Calculated properties

Compound; Symmetry; System; Functional; Remark; Result; expt.
trigonal Ga2AlP2As; P3m1, #156; -; GFN1-xTB (tight binding); -; lowest zone-center optical phonon frequency (negative if imaginary) 56.77 cm^-1; -
hexagonal Ir2Cu3Al3; P-6m2, #187; -; PBEsol; -; theoretical E_gap 0.00 eV; -
rhombohedral TiSn3S4Te4; R3m, #160; -2.4% biaxial strain in the (0001) plane; PBEsol; -; mean atomic volume 26.6 Å³/atom; -
anatase (TiO2); -; +0.75% biaxial strain in the (001) plane; Buckingham (force field); -; mean atomic volume 11.4 Å³/atom; unstrained TiO2 (I41/amd): volume = 11.36 Å³/atom (diffraction)
rhombohedral TiSi3O8; R-3m, #166; R3m order with 12% unlike pairs; PBEsol; -; E_rel (reference: R3m ordering, 50% unlike pairs) 14.39 meV per atom; -
rhombohedral TiSiC2; R3m, #160; -; rSCAN; doubtful: it includes the strain energy of another functional's geometry; enthalpy of formation -0.21 eV per atom; -
cubic VNbC2; Fd-3m, #227; -; WC; doubtful: it includes the strain energy of another functional's geometry; ΔE vs. R-3m order 0.493 meV per atom; -
SnBiSbTe4; -; sheet, +2% uniaxial strain in its plane, at right angles to a shortest lattice vector; PBEsol; -; theoretical smallest direct gap 0.857 eV; -
orthorhombic RbFe2Se3; Cmcm, #63; on the lattice of CsFe2Se3; AM05; -; theoretical E_gap 0.00 eV; -
trigonal BiSb5Te6; P3m1, #156; -; PBE+D3(BJ); -; theoretical E_gap 0.00 eV; -
rhombohedral Li7TaO6; R3, #146; -; LAK; -; theoretical E_gap 5.20 eV; -
tetragonal Ba3TaTi2O9; P4/mmm, #123; -; MACE-MPA-0 (machine-learned potential); -; mean atomic volume 13.7 Å³/atom; -
NiAs-type MoN; P63/mmc; -; LAK; -; "DOS near E_F (about ±0.2 eV) 0.462 states/eV per atom; average Fermi velocity 7.157 10⁵ m/s"; -
trigonal Sn3Si3C4Ge2; P3m1, #156; -; rev-vdW-DF2; -; mean atomic volume 16.8 Å³/atom; -
IrAuAg2; Pmm2; -; PET-OMat-S (machine-learned potential); -; compression modulus 149 GPa; -
GaAs; -; -; MS2; -; mean atomic volume 23.0 Å³/atom; volume = 22.59 Å³/atom (diffraction)